DFT results

When tetragonal ordered Mg0.4Cd0.6Te (I-4m2, no. 119) is calculated with r2SCAN meta-GGA, the volume is 34.6 Å³ per atom.
We ran DFT (PBEsol) on tetragonal Nb-Pt-Au compound Nb2PtAu (P4/mmm, no. 123) and found that its volume is 16.3 Å³ per atom.
When InAl4N5 (R-3m) (at 12 GPa) is calculated with PET-MAD-S 1.6+D3(BJ) (machine-learned potential), the volume is 8.6 Å³ per atom.
We ran DFT (PBEsol) on orthorhombic YC2 (yttrium dicarbide) (Fmmm, no. 69) and found that its volume is 13.5 Å³ per atom. In the lab, YC2 (I4/mmm) shows a volume of 13.95 Å³/atom (diffraction).